DFT results

monoclinic WSnS4 (tungsten tin sulfide) (Cm, No. 8), 2D form, 1 ML
functional: rVV10
density of states N(E) averaged over approximately EF ± 0.2 eV: 0.367 states/eV per atom

rhombohedral PdNi2Si4 (palladium nickel silicide) (R-3m, No. 166), Ga incorporated on the Si sublattice (Ga_Si) (9-fold site), 1/16 substitution
functional: HSE12
density of states N(E) averaged over approximately EF ± 0.4 eV: 0.205 states/eV per atom

monoclinic ordered Pb4CdSe0.5S2.5Te2 (Cm, No. 8)
functional: hybrid DFT (HSE06)
mean interatomic distance between selenium and its 6 nearest neighbouring atoms: 3.006 Å
mean interatomic distance between sulfur and its 6 nearest neighbouring atoms: 2.981 Å

monoclinic Sr2Bi2O5 (strontium bismuth oxide) (P2_1/m, No. 11)
functional: DD-RSH-CAM
calculated largest Eg near the Fermi energy: 4.015 eV
calculated HOMO-LUMO energy gap ΔEHL: 4.015 eV

orthorhombic intermetallic Zr5Al3 (Fmmm, No. 69)
functional: DFT (r2SCAN)
mean atomic volume: 20.2 A^3/atom

defect chalcopyrite cadmium aluminum selenide (I-4, No. 82), Ga incorporated on the Al sublattice (Ga_Al) (site 1 of 2), 1/10 substitution
functional: DFT (r2SCAN)
lattice parameter a: 5.820 Å
cell length c: 10.77 Å
avg. dopant–NN distance (4 neighbors): 2.420 Å
change in cell volume per atom: 0.041 %

orthorhombic ordered In1.5Ga0.5NAs (Amm2, No. 38), neutral As vacancy (V_As), periodic cell with 32 atoms
functional: DFT (r2SCAN)
density of states N(E) averaged over approximately EF ± 0.4 eV: 0.181 states/eV per atom

orthorhombic intermetallic CaAu2 (Imma, No. 74), neutral native Au interstitial (Au_i), periodic cell with 24 atoms
functional: DFT (r2SCAN)
density of states N(E) averaged over approximately EF ± 0.4 eV: 0.306 states/eV per atom

tetragonal HfTiGe (hafnium titanium germanide) (P4/nmm, No. 129)
functional: BLYP
density of states N(E) averaged over approximately EF ± 0.4 eV: 0.793 states/eV per atom

cubic bismuth orthosilicate (I-43d, No. 220), vanadium incorporated on the Bi sublattice, 1/8 substitution
functional: hybrid DFT (HSE06)
remark: doubtful
calculated largest Eg near the Fermi energy: 3.256 eV
expt.: undoped Bi4Si3O12 (I-43d): optical gap 4.35 eV (single crystal, transmission cut-off wavelength)

tetragonal intermetallic Zr2CuAu3 (P4mm, No. 99)
functional: BEEF-vdW
density of states N(E) averaged over approximately EF ± 0.4 eV: 0.538 states/eV per atom

monoclinic intermetallic WIr3Co2(110) slab (C2/m, No. 12), film thickness 10.1 Å
functional: EV93
work function Φ: 4.10 eV

rhombohedral InAlO3 (indium aluminum oxide) (R3, No. 146), Sn incorporated on the Al sublattice (Sn_Al) (site 2 of 2), 1/8 substitution
functional: DFT-LDA
remark: doubtful: it includes the strain energy of another functional's geometry
ΔE_sub: 5.27 eV

monoclinic intermetallic Co3PtPd2(100) slab (C2/m, No. 12), film thickness 10.9 Å
functional: DFT (PBEsol)
density of states N(E) averaged over approximately EF ± 0.2 eV: 1.150 states/eV per atom
electron spin polarization in an energy window around EF: -69.88 %
largest single-site spin moment (m_max): 1.995 Bohr magnetons

Ag2CrGaF8 (Cmmm), neutral F vacancy (next to 1 Cr), 24-atom cell
functional: DFT (r2SCAN)
net spin magnetisation per cell: 7 Bohr magnetons
largest single-site spin moment (m_max): 3.157 Bohr magnetons

hexagonal TiNbGaC (titanium niobium gallium carbide) (P-6m2, No. 187), Ta incorporated on the Nb sublattice (Ta_Nb), 1/8 substitution
functional: DFT (PBEsol)
density of states N(E) averaged over approximately EF ± 0.4 eV: 0.327 states/eV per atom